{"formula": "LaLuO3", "sg": "Pnma", "case": "ε = +3% along [010], all other strain components zero", "xc": "PBE+D3", "calculated smallest direct gap [eV]": 4.451, "experiment": "LaLuO3 (Pnma): optical gap = 5.6 eV (at an unstated temperature, on a single crystal)"}
{"formula": "ZrSnS2Se2", "sg": "Pm", "case": "under biaxial strain of +3.6% in the (100) plane, other dimensions fixed", "xc": "DFT-HSE06", "calculated smallest direct gap [eV]": 1.041}
{"formula": "HfZrTi2S8", "sg": "P2/m", "xc": "HSEsol", "calculated smallest direct gap [eV]": 1.039}
{"formula": "matlockite-type LaOI", "xc": "HSEsol", "calculated smallest direct gap [eV]": 4.748, "experiment": "optical gap = 4.82 eV (powder, diffuse reflectance edge)"}